Calculated properties

Within GFN1-xTB (tight binding), Bi3 Se4 [R-3m] (-1% isotropic strain within the (0001) plane) (remark: doubtful: it relaxed to a cell whose proportions differ from the given one's by over 8%) is found to have an average volume per atom of 25.7 Å³/atom. Measurements on unstrained Bi3 Se4 (R-3m) find a volume of 29.67 Å³/atom (diffraction). Within SOGGA11, Ba1 Pb2 Zn1 [I4/mmm] ([110] axis strained uniaxially by +0.5%) is found to have an average volume per atom of 30.6 Å³/atom.